Calculated properties

When ThB6 [Pm-3m, no. 221] ((001) biaxial strain, ε = +1.6%) is calculated with WC, the calculated band gap E_g is 0.0 eV. As measured, unstrained ThB6 (CaB6 type, Pm-3m) has a band gap of 0 eV (a metal, no gap). We ran GFN1-xTB (tight binding) on MoSSe [P3m1, no. 156] ((0001) biaxial strain, ε = -1.5%) (remark: doubtful: it relaxed to a cell whose proportions differ from the given one's by over 8%) and found that its calculated band gap E_g is 0.7 eV. In the lab, MoSSe (P3m1) shows an optical gap of 1.78 eV (film, 1 layer, 0 K, photoluminescence of the neutral exciton). When ScBiAu2O4 [P-3m1, no. 164] ((0001) biaxial strain, ε = +0.75%) is calculated with LAK, the calculated band gap E_g is 1.6 eV. When AgZn2InSe4 [I-42m] is calculated with HSE06@PBE, the calculated band gap E_g is 1.4 eV. We ran HSE06@PBE on ordered Mg0.5Zn0.5Al2O4 [F-43m, no. 216] and found that its calculated band gap E_g is 6.4 eV. When ordered In0.5Ga0.5As [P1, no. 1] is calculated with LAK, the calculated band gap E_g is 0.5 eV. As measured, In0.5Ga0.5As (alloy, F-43m) has a band gap of 0.75 eV. We ran r²SCAN+D3(BJ) on ZnSiPSb [Pmm2, no. 25] and found that its calculated band gap E_g is 0.0 eV. We ran LDA on KLaTi2O6 [P4/mmm] (+1.5% uniaxial strain along [100]) and found that its calculated band gap E_g is 1.8 eV. We ran LDA on FePt [R-3m] (no spin) and found that its calculated band gap E_g is 0.0 eV. When FePt (P4/mmm) is measured, the band gap is 0 eV (metallic, no gap). When Ga3P2As [Imm2, no. 44] is calculated with PBEsol+SOC, the calculated band gap E_g is 1.0 eV. When ScGa3O6 [R3, no. 146] is calculated with PBEsol, the calculated band gap E_g is 3.0 eV. We ran LDA+U on TiWV2O8 [Pm, no. 6] and found that its calculated band gap E_g is 0.0 eV. When ordered Mg0.5Zn0.5Se [P3m1, no. 156] is calculated with HSE06@PBE, the calculated band gap E_g is 2.6 eV. When a sheet of ZrS2 (+1.5% biaxial strain in its plane) is calculated with r²SCAN, the calculated band gap E_g is 1.7 eV. We ran MS2 on ordered KTa0.5Nb0.5O3 [Fm-3m, no. 225] and found that its calculated band gap E_g is 2.0 eV. Experiment gives KTa0.5Nb0.5O3 (alloy) a band gap of 3.6 eV. We ran GW (G0W0 from PBE) on AlYN2 [R-3m, no. 166] and found that its calculated band gap E_g is 1.5 eV. When orthorhombic MgSiN2 is calculated with LDA, the calculated band gap E_g is 4.3 eV. In the lab, it shows a band gap of 5.6 eV (wurtzite-type superstructure, orthorhombic, powder, X-ray absorption and emission spectroscopy). We ran PBE on Sn3C2Ge [P3m1] (-3.6% biaxial strain in the (0001) plane) and found that its calculated band gap E_g is 0.0 eV. When Sr3Si2P4 [C2/c, no. 15] (at the lattice parameters of Sr3Si2As4) is calculated with PBE0@PBE, the calculated band gap E_g is 2.3 eV. When ordered Hf0.25Zr0.5Ti0.25O2 [P-4m2, no. 115] is calculated with GW (G0W0 from PBE), the calculated band gap E_g is 3.8 eV. We ran GW (G0W0 from PBEsol) on ordered W0.5Mo0.5O2 [P-6m2, no. 187] and found that its calculated band gap E_g is 1.2 eV. We ran PBE on baddeleyite-type HfO2 (uniaxially strained by +0.8% along [010]) and found that its calculated band gap E_g is 4.0 eV. Measurements on unstrained HfO2 (monoclinic, P21/c) find a band gap of 5.8 eV. We ran PBEsol on 6H-ZnSe (+3% strain along [1-100], no Poisson relaxation) and found that its calculated band gap E_g is 1.1 eV. In the lab, unstrained ZnSe (cubic, F-43m) shows a band gap of 2.67 eV (300 K). When AlTlSiO4 [P63, no. 173] is calculated with HSE06@PBE, the calculated band gap E_g is 5.7 eV. We ran r²SCAN on ordered Hf0.5Zr0.25Ti0.25O2 [C222, no. 21] (+1.6% strain along [001], no Poisson relaxation) and found that its calculated band gap E_g is 3.4 eV. When ordered Ba0.5Sr0.5TiO3 [Pmm2, no. 25] ((100) biaxial strain, ε = -1%) is calculated with PBEsol (remark: doubtful: the cell's symmetry or starting geometry may have kept it from a lower structure), the calculated band gap E_g is 1.8 eV. Experiment gives Ba0.5Sr0.5TiO3 (alloy, Pm-3m) an optical gap of 3.96 eV (film). When IrPd [P-3m1, no. 164] is calculated with PBE, the calculated band gap E_g is 0.0 eV. We ran HSE06@PBE on Zn2HfSnO6 [R3] (at 8 GPa) and found that its calculated band gap E_g is 4.8 eV. We ran LDA on IrRu3 [Imm2, no. 44] ((100) biaxial strain, ε = +0.8%) and found that its calculated band gap E_g is 0.0 eV. We ran HSE03 on Janus SnSSe [P3m1, no. 156] and found that its calculated band gap E_g is 1.3 eV. When SnSSe (alloy, P-3m1) is measured, the band gap is 1.59 eV (nanostructure, diffuse reflectance). We ran LDA on La2TiNiO6 [Fm-3m] and found that its calculated band gap E_g is 0.5 eV. When CoPt4Pd3Si8 [Pm] (+2.4% uniaxial strain along [100]) is calculated with PBEsol, the calculated band gap E_g is 0.0 eV.